Compound, Symmetry, Method, Remark, Magnetization M [μ_B/atom], experimental value
WTe2, Pmn21, r2SCANh, -, 0.00, -
hcp Co, P63/mmc, B3LYP, -, 1.80, "saturation moment per atom = 1.715 μB (hexagonal, near 0 K)"
santarosaite (copper(II) metaborate), -, HSEsol, -, 0.10, -
ThRh3, Pm-3m, DFT-PBE, -, 0.00, -
infinite-layer LaNiO2, -, r2SCAN+U, in its own antiferromagnetic order, 0.00, -
UB2, P6/mmm, PBE+D3, -, 0.00, -
orthorhombic lanthanum iron oxide, -, RPBE, in its own antiferromagnetic order, 0.00, "saturation moment per atom = 0.0088 μB (orthorhombic perovskite, single crystal, in a saturating field, weak ferromagnetic moment of canted antiferromagnet)"
C15 ZrFe2, Fd-3m, r2SCAN+D4, -, 1.18, "saturation moment per atom = 1.153 μB (single crystal, 4.2 K, saturation magnetization)"
B20 manganese silicide, "P213, No. 198", vdW-DF-cx, -, 0.47, saturation moment per atom = 0.2 μB (below Curie temperature)
Fe3Al2Si3O12, Ia-3d, optB86b-vdW, in its own antiferromagnetic order, 0.00, -
filled skutterudite PrRu4P12, -, r2SCANh, 4f moments left out, 0.03, -
rock-salt gadolinium(III) nitride, -, HSE06+D3, -, 3.50, saturation moment per atom = 3.3 μB (0 K)
marcasite-type FeSe2, Pnnm, HSEsol, -, 0.00, -
CePt2, "Fd-3m, No. 227", HSE06+D3, in its own antiferromagnetic order, 0.00, -
Ni3Sn-type Sc3In, -, MS2, -, 0.40, saturation moment per atom = 0.03 μB
K2EuGeSe5, P21/c, vdW-DF3-opt2, in its own antiferromagnetic order, 0.00, -